Calculated properties

SnHgPb₂Te₄ in P4mm, no. 99
functional: DFT-LDA
volume: 30 Å³/atom

Nb2Ni4Al3Ge3 in I4/mmm, at 5 GPa
functional: HISS
volume: 13 Å³/atom

ZrSi2-type hafnium disilicide
functional: AM05
volume: 16 Å³/atom
measured: volume = 16.23 Å³/atom (diffraction)

LiFeBr$_4$ in I$\bar{4}$, #82
functional: r²SCAN+rVV10
remark: doubtful: it relaxed to a cell whose proportions differ from the given one's by over 8%
volume: 29 Å³/atom

ScAsO3 in R3m
functional: r2SCAN meta-GGA
volume: 15 Å³/atom

VNbWP$_3$ in R3, #146
functional: r2SCAN meta-GGA
volume: 15 Å³/atom

Sn$_4$CO in P2/m, #10
functional: MS0
volume: 19 Å³/atom

1T-tantalum diselenide, +2% uniaxial strain along [1-100]
functional: sX-LDA
volume: 21 Å³/atom
measured: unstrained TaSe2 (P63/mmc): volume = 21.67 Å³/atom (diffraction)

Ag$_2$Sn in Cmcm, #63
functional: r2SCAN meta-GGA
volume: 20 Å³/atom

TiRu$_4$Zn$_2$Ge in P4/mmm, #123
functional: PET-OMat-S (machine-learned potential)
volume: 14 Å³/atom

AlBr$_2$I in P$\bar{1}$, #2, at 6 GPa
functional: rVV10
volume: 27 Å³/atom

Mn$_2$CoIn in F$\bar{4}$3m, #216, -1.5% biaxial strain in the (111) plane
functional: CHGNet 0.3.0 (machine-learned potential)
remark: not the ground state
volume: 14 Å³/atom

LaCuAl in Imm2, #44
functional: r2SCAN meta-GGA
volume: 22 Å³/atom

ordered Sc$_{0.75}$Al$_{0.25}$N in R$\bar{3}$m, #166, +2% biaxial strain in the (0001) plane
functional: r2SCAN meta-GGA
volume: 11 Å³/atom

TiNbCoSi$_2$ in I$\bar{4}$m2, #119, at 7.5 GPa
functional: SevenNet-0 (machine-learned potential)
volume: 15 Å³/atom

WMo3SSe7 in P3m1, at 1.5 GPa
functional: HSE06+D3(BJ)
volume: 18 Å³/atom

GdYIr$_3$Ga in R3m, #160, at 8 GPa
functional: PET-OMat-S (machine-learned potential)
volume: 17 Å³/atom

Y$_2$AgGe in Amm2, #38
functional: DFT (PBEsol)
volume: 23 Å³/atom

Li$_2$YLuS$_4$ in I$\bar{4}$m2, #119
functional: DFT (PBEsol)
volume: 19 Å³/atom

ordered Sc$_{0.4}$In$_{0.4}$Al$_{0.2}$N in R3m, #160
functional: vdW-DF
volume: 12 Å³/atom

GaBNP in P3m1, #156, at 6 GPa
functional: vdW-DF-cx
volume: 11 Å³/atom

MgZnPbSnS$_4$ in P2/m, #10, +2.4% uniaxial strain along [010]
functional: CHGNet 0.3.0 (machine-learned potential)
volume: 21 Å³/atom

Ca3PbF8 in Pm-3m, +0.8% biaxial strain in the (001) plane
functional: r2SCAN meta-GGA
volume: 15 Å³/atom

PdAuIn$_2$ in P$\bar{3}$m1, #164
functional: PET-OMat-S (machine-learned potential)
volume: 22 Å³/atom